LDA gives marcasite ruthenium diphosphide an a-axis length of 5.077 angstrom, a length of lattice vector b of 5.839 angstrom and a unit cell dimension c of 2.850 angstrom. Measurements on RuP2 (Pnnm) find a = 5.117, b = 5.891, c = 2.871 Å (diffraction, on the paper's own axes).
OFR2 gives SnP2S6 (R3) an a-axis length of 6.027 angstrom and a unit cell dimension c of 19.792 angstrom. Measurements on it find a = 5.999, c = 19.424 Å (layered rhombohedral R3, hexagonal setting).
PBE0 gives green phase Gd211 an a-axis length of 12.284 angstrom, a length of lattice vector b of 5.714 angstrom and a unit cell dimension c of 7.254 angstrom. In experiments on BaGd2CuO5 (Pnma), a = 12.321, b = 5.724, c = 7.226 Å (diffraction, on the paper's own axes).
LDA predicts that AlB2-type scandium diboride has an a-axis length of 3.099 angstrom and a unit cell dimension c of 3.456 angstrom. As measured, it has a = 3.146, c = 3.517 Å (AlB2 type).
revPBE+D3 gives Gd(NO3)(OH)2 (P21) an a-axis length of 6.353 angstrom, a length of lattice vector b of 3.758 angstrom, a unit cell dimension c of 7.755 angstrom and a β of 96.59 deg.
vdW-DF2 gives Na2In2GeS6 (Cc) an a-axis length of 12.615 angstrom, a length of lattice vector b of 7.919 angstrom, a unit cell dimension c of 12.791 angstrom and a β of 109.48 deg. Measurements on it find a = 12.165, b = 7.821, c = 12.236 Å (single crystal, 293 K, single-crystal X-ray diffraction, on the paper's own axes).
AM05 gives Cr5B3 (I4/mcm) an a-axis length of 5.379 angstrom and a unit cell dimension c of 9.842 angstrom. In experiments on it, a = 5.48 Å (D8_l (Cr5B3 type)).
AM05 predicts that pyrite-type manganese disulfide has an a-axis length of 5.427 angstrom. Experimentally, it has a = 6.102 Å (pyrite, 293 K).
r2SCAN0 predicts that SrBi2O6 (P-31m) has an a-axis length of 5.508 angstrom and a unit cell dimension c of 5.347 angstrom. Experiment gives it a = 5.541, c = 5.34 Å (diffraction).
SCAN gives tantalum tetrachloride (C2/m) an a-axis length of 12.103 angstrom, a length of lattice vector b of 6.756 angstrom, a unit cell dimension c of 8.365 angstrom and a β of 131.91 deg. In the lab, it shows a = 11.898, b = 6.775, c = 8.145 Å (diffraction cell quoted from ICSD 402406, on the paper's own axes).
revTPSS gives C12A7 (I-4) an a-axis length of 12.048 angstrom and a unit cell dimension c of 11.953 angstrom.
revTPSS gives GdFeO3-type YTiO3 an a-axis length of 5.720 angstrom, a length of lattice vector b of 7.598 angstrom and a unit cell dimension c of 5.300 angstrom. In the lab, it shows a = 5.689, b = 7.609, c = 5.335 Å (293 K, diffraction, on the paper's own axes).
HSE06 gives rock-salt SrSe (Fm-3m) an a-axis length of 6.272 angstrom. In experiments on it, a = 6.246 Å (rock salt).
LAK gives ytterbium (Fm-3m) an a-axis length of 5.281 angstrom. In experiments on it, a = 5.46 Å (fcc, 298 K).
revPBE+D3 predicts that post-perovskite calcium iridate has an a-axis length of 3.183 angstrom, a length of lattice vector b of 9.742 angstrom and a unit cell dimension c of 7.302 angstrom. Measurements on it find a = 3.147, b = 9.869, c = 7.302 Å (298 K, diffraction, on the paper's own axes).
B3LYP predicts that wurtzite ZnO (P63mc) has an a-axis length of 3.275 angstrom and a unit cell dimension c of 5.280 angstrom. As measured, it has a = 3.25, c = 5.21 Å.